1. MgSnSb2 [#160], bismuth on the tin site, substitution level 1/7: MS2 (remark: doubtful) DOS within ~0.4 eV of EF 0.213 states/eV per atom
2. gallium phosphide (GaP) [#156], lead on the gallium site, substitution level 1/18: PBE0 calculated E_LUMO − E_HOMO 0.980 eV, largest on-site spin moment 0.095 Bohr magnetons
3. NaCoF4 [#65]: GGA-PBEsol lattice parameter a 6.890 Å, lattice constant b 7.138 Å, lattice constant c 3.123 Å, calculated density 3.414 g/cm3, mean nearest-neighbour (NN) spacing 1.952 Å, minimum distance between any two atoms 1.816 Å
4. ordered Si0.5Ge0.5 [#8]: GGA-PBEsol average distance from Ge to its 4 nearest neighbors 2.423 Å
5. VGe2Sb [#160], (11-20) surface plane, slab thickness = 3.6 Å: GGA-PBE calculated band gap 0.30 eV
6. Ba2S3 [I41md], (110) surface, 6.5 Å film: GGA-PBE calculated band gap 1.70 eV
7. Ba3AlAs3 [#64], neutral arsenic vacancy (next to 2 Al), 28-atom supercell: GGA-PBE (remark: doubtful) net spin magnetisation per cell 0.000 Bohr magnetons, largest on-site spin moment 0.000 Bohr magnetons
8. PtAl [P4/mmm], (110) surface, 13.7 Å film: GGA-PBE mean nearest-neighbour (NN) spacing 2.635 Å, geometric slab thickness excluding atomic radii 11.44 Å, minimum distance between any two atoms 2.564 Å
9. MgZnGeO4 [#24], neutral magnesium vacancy, 28-atom supercell: GGA-PBE net spin magnetisation per cell 2 Bohr magnetons, largest on-site spin moment 0.280 Bohr magnetons
10. ordered Mg0.5Cd0.25Zn0.25S [#160]: LDA calculated widest DOS gap near the Fermi level EF 1.704 eV, calculated E_LUMO − E_HOMO 1.704 eV
11. In6As5N [P31m], Ga substituting for In (site 2 of 3), 1 in 18: LAK calculated E_LUMO − E_HOMO 0.000 eV
12. ferroelectric lithium niobate, (11-20) surface plane, slab thickness = 10.4 Å: LDA conduction band minimum below the vacuum level 3.87 eV [measured: LiNbO3 (R3c): electron affinity = 1.5 eV]
13. PbSnSeTe [#160], neutral lead vacancy, 28-atom cell, μi = μi(pure element): PET-OMAD-S (machine-learned potential) ΔEf 1.06 eV
14. SnSi4Ge5 [I-4m2], B substituting for Si (site 1 of 2), 1 in 12: PET-MAD-S 1.6 (machine-learned potential) substitutional energy 0.77 eV
15. defect chalcopyrite CdIn2Te4 [I-4]: GGA-PBEsol calculated widest DOS gap near the Fermi level EF 0.805 eV, calculated E_LUMO − E_HOMO 0.805 eV [measured: band gap = 1.2 eV (295 K, photocurrent spectroscopy)]
16. orthorhombic germanium monosulfide [#62], two-dimensional structure, 1-layer slab: rev-vdW-DF2 electron effective mass m* 0.88 m_e
17. MnSeO3 [Pnma], (100) surface, 6.0 Å film: LDA (remark: not the ground state) magnetization M 1.00 μB/atom
18. MgCd2ZnS4 [P3m1], (11-20) surface, 4.0 Å film: MACE-MPA-0 (machine-learned potential) surface formation energy 0.28 J/m²
19. BaPtZnGa [#160], neutral gallium vacancy, 32-atom supercell: GGA-PBEsol DOS within ~0.4 eV of EF 0.518 states/eV per atom
20. WCrN2 [#146]: GGA-PBE DOS within ~0.4 eV of EF 0.667 states/eV per atom
21. hexagonal zinc sulphide, (10-10) surface plane, slab thickness = 6.6 Å: GGA-PBE (remark: doubtful: it includes the strain energy of another functional's geometry) surface formation energy 0.36 J/m²
22. AgCd [Pm-3m], neutral Cd vacancy, 32-atom cell, Ag-rich: LDA (remark: doubtful: it includes the strain energy of another functional's geometry) ΔEf 1.40 eV
23. ordered Hf0.5Zr0.5GeO4 [#82]: GGA-PBE electron effective mass m* 0.83 m_e
24. ordered In0.4Ga0.4Al0.2P [#160], (11-20) surface plane, slab thickness = 6.0 Å: GGA-PBEsol surface formation energy 0.81 J/m²